{"compound": "MgO₆Sn₅", "space_group": "Pm", "system": "at p = 2.5 GPa", "method": "HSE06@PBE", "calculated minimum vertical band gap [eV]": 1.639}
{"compound": "Ag₂Ru", "space_group": "Fm3̄m", "method": "DFT-PBE", "remark": "doubtful", "average vF [10⁵ m/s]": 2.447}
{"compound": "ordered W₀.₅Mo₀.₅", "space_group": "Ama2", "method": "DFT-r2SCAN", "distance from tungsten to the furthest atom in its first coordination sphere [Å]": 3.099}
{"compound": "cubic SrTiO3", "space_group": "Pm-3m", "system": "at 3 GPa", "observed": "SrTiO3 (Pm-3m) at ambient pressure: volume 11.91 Å³/atom (diffraction)", "method": "DFT-PBE", "cell volume per atom [Å^3/atom]": 12.0}
{"compound": "SiGe", "space_group": "I-4m2", "method": "PET-OMat-S (machine-learned potential)", "cell volume per atom [Å^3/atom]": 17.4}
{"compound": "O₆PbSr₂Ti", "space_group": "I4/m", "method": "r²SCANh", "calculated Eg [eV]": 2.76}
{"compound": "CoFe₂Pd", "space_group": "P4/mmm", "system": "-1% (001) biaxial strain", "method": "EAM (force field)", "strain energy Es [meV/atom]": 0.268, "half-trace of the in-plane stress tensor (compression negative) [GPa]": -0.399}
{"compound": "Mo3CrN4", "space_group": "P-3m1", "method": "DFT-r2SCAN", "calculated Eg [eV]": 0.00}
{"compound": "O₆ReW", "space_group": "P4/mmm", "method": "SevenNet-l3i5 (machine-learned potential)", "cell volume per atom [Å^3/atom]": 14.0}
{"compound": "4H-CSi", "system": "(0001) biaxial strain, ε∥ = +1.5%, ε⊥ = 0", "observed": "unstrained CSi (3C (zinc blende), F-43m): highest zone-centre phonon 797.5 cm⁻¹ (292 K, FTIR reflectance)", "method": "DFT-PBE", "remark": "without LO-TO splitting", "highest phonon wavenumber at q = 0 (without LO–TO splitting) [cm-1]": 876}
{"compound": "SSe₂TeTi₂", "space_group": "P3m1", "system": "(0001) biaxial strain, ε∥ = +3%, ε⊥ = 0", "method": "DFT (LDA)", "remark": "doubtful", "DOS within ~0.2 eV of EF [states/eV per atom]": 0.501}
{"compound": "Cs2CuF6", "space_group": "Fm-3m", "system": "-3% uniaxial strain along [111]", "observed": "unstrained Cs2CuF6 (Fm-3m): a = 8.873 Å (diffraction)", "method": "DFT-PBE", "lattice constant a [Å]": 9.096, "crystal density [g/cm^3]": 3.917, "avg. NN distance rNN [Å]": 2.165, "min. Cs–1NN distance [Å]": 3.192, "distance from cesium to the furthest atom in its first coordination sphere [Å]": 3.282, "⟨ε⊥⟩ [%]": 1.081}